DFT results

Crystal	Symmetry	Case	Theory	Remark	Result	lab value
Be4Si3CN8	C2	-3.6% uniaxial strain along [001]	PBEsol	-	mean atomic volume 7.9 Å^3/atom	-
monoclinic RbKAuSb	P2₁/m, no. 11	-	PET-OMAD-S (machine-learned potential)	-	enthalpy of formation -0.46 eV atom⁻¹	-
Ta2WNbC4	Cmmm	-	HSE06	-	calculated VBM–CBM gap 0.00 eV	-
monoclinic ordered MgSnP₁.₅As₀.₅	C2, no. 5	under biaxial strain of +2.25% in the (001) plane, other dimensions fixed	r2SCAN	-	calculated smallest valence-to-conduction band gap at the same k-point 1.301 eV	-
tetragonal silicon(IV) sulfide	-	-	OFR2	-	mean atomic volume 21.6 Å^3/atom	volume = 21.34 Å³/atom (diffraction)
monoclinic ordered Sc₂Hf₀.₅Ti₀.₅Ir₃	C2/m, no. 12	-	LDA	-	average DOS within approximately ±0.4 eV of the Fermi level 0.520 states/eV per atom	-
orthorhombic MgGeZn₂S₄	Pmm2, no. 25	-	MACE-MPA-0 (machine-learned potential)	-	enthalpy of formation -0.68 eV atom⁻¹	-
cubic zinc telluride	F4̄3m, no. 216	at a pressure of 2 GPa	PET-OMat-S (machine-learned potential)	-	average lattice thermal conductivity at room temperature 19.11 W/(m K); average lattice thermal conductivity of the isotopically pure crystal at room temperature 19.96 W/(m K)	ZnTe (cubic, F-43m) at ambient pressure: thermal conductivity = 0.18 W/(cm K) (300 K)
tetragonal Zr₅Ni₃	P4/mmm, no. 123	-	PBEsol	-	enthalpy of formation -0.29 eV atom⁻¹	-
tetragonal TaAuNi₂	I4/mmm, no. 139	-	rMS-RPBEl	-	calculated VBM–CBM gap 0.00 eV	-
rock-salt NaF	Fm-3m	-	PBEsol	-	bulk modulus 49 GPa	bulk modulus = 46.4 GPa (300 K, Birch equation fit, diamond anvil X-ray diffraction)
tetragonal TaNb₂W₃	P4/mmm, no. 123	-	vdW-DF3-opt2	-	mean atomic volume 16.7 Å^3/atom	-
monoclinic ZnAsS₃	C2/m, no. 12	-	HSE06+D3	-	lowest Γ-point phonon frequency excluding acoustic modes (imaginary reported as negative) 56.02 cm⁻¹	-
cubic ordered Y₃Al₀.₅Ga₀.₅N	Fm3̄m, no. 225	[110], [001] shear strain component = +4.5%	HSE06	-	lowest Γ-point phonon frequency excluding acoustic modes (imaginary reported as negative) 47.68 cm⁻¹	-
cubic K₂ScO₆Cl	Fm3̄m, no. 225	-	evGW0@r²SCAN	-	calculated smallest valence-to-conduction band gap at the same k-point 3.400 eV	-
scheelite-type barium tungsten oxide	-	[110], [001] shear strain component = +3.6%	r2SCAN	-	energy relative to the unstrained structure 1.938 meV atom⁻¹; shear stress 1.021 GPa	-
cubic Ag₃TaTe₄	P4̄3m, no. 215	-	mTASK	-	directional harmonic mean hole mass ⟨1/mh*⟩⁻¹ 0.516 m_0	-
tetragonal TiIrRuGe	I4̄m2, no. 119	in the TiIrCoGe lattice	PBEsol	-	lowest Γ-point phonon frequency excluding acoustic modes (imaginary reported as negative) 124.2 cm⁻¹	-
monoclinic CsAgAsCl₆	C2, no. 5	-	HSE06	-	mean atomic volume 34.7 Å^3/atom	-
zircon-type ZrSiO₄	-	-	PET-OMAD-S (machine-learned potential)	-	bulk modulus 212 GPa	bulk modulus = 227 GPa (zircon, tetragonal, single crystal, high-pressure single-crystal XRD)
tetragonal Sc₄Ru₃In	P4/mmm, no. 123	-	PET-OMat-S (machine-learned potential)	-	mean atomic volume 17.9 Å^3/atom	-
KHf2N3	P-3m1	-	LDA	doubtful: it includes the strain energy of another functional's geometry	enthalpy of formation -1.99 eV atom⁻¹	-
CdFeSn	P4/nmm	-	LDA	-	average DOS within approximately ±0.4 eV of the Fermi level 0.951 states/eV per atom; maximum atom-resolved spin moment 2.546 μ_B	-
rhombohedral YGaH₆	R3̄m, no. 166	under biaxial strain of +2% in the (0001) plane, other dimensions fixed	rVV10	-	average DOS within approximately ±0.2 eV of the Fermi level 0.079 states/eV per atom; energy relative to the unstrained structure 3.363 meV atom⁻¹; average of the two in-plane principal stresses (tension taken as positive) 3.302 GPa	-
tetragonal Ti₂AuH₂	I4/mmm, no. 139	-	r2SCAN	-	ρ 8.944 g/cm3; nearest-neighbor distance averaged over all atoms 2.092 Å; unit cell dimension a 2.963 Å; lattice parameter c 12.47 Å; mean distance between the gold site and the 8 closest atoms 2.842 Å	-
triclinic CsSeO₄	P1̄, no. 2	-	PBEsol+D3	doubtful: it includes the strain energy of another functional's geometry	enthalpy of formation -1.07 eV atom⁻¹	-
InAlN2	P3m1	+1% biaxial strain in the (11-20) plane, other dimensions held	r2SCAN	-	nearest-neighbor distance averaged over all atoms 1.963 Å; shortest In nearest-neighbour distance 2.110 Å; longest In bond length in the first coordination shell 2.204 Å	-
TiNbVW	F-43m	+1.5% biaxial strain in the (001) plane	vdW-DF3-opt2	-	lowest Γ-point phonon frequency excluding acoustic modes (imaginary reported as negative) 156.1 cm⁻¹	-
Ir2B3	P63/mmc	-	LAK	-	mean atomic volume 10.3 Å^3/atom	-
tetragonal Y₄MoAl₃	I4/mmm, no. 139	-	PBEsol	-	elastic stiffness coefficient c33 106.4 GPa; elastic stiffness coefficient c44 56.33 GPa; Poisson's ratio from the Hill-averaged bulk and shear moduli 0.277; polycrystalline P-wave velocity 5.106 km/s; vt (polycrystal) 2.835 km/s; Debye temperature (elastic) 333.8 K	-
cubic Nb₆RuSn	Pm3̄, no. 200	-	r2SCAN	-	room-temperature resistivity 68.8 μΩ cm	-
cubic aluminum orthovanadate	F4̄3m, no. 216	-	PBEsol	-	Poisson's ratio from the Hill-averaged bulk and shear moduli 0.393; polycrystalline P-wave velocity 8.341 km/s; vt (polycrystal) 3.510 km/s; Debye temperature (elastic) 427.9 K	-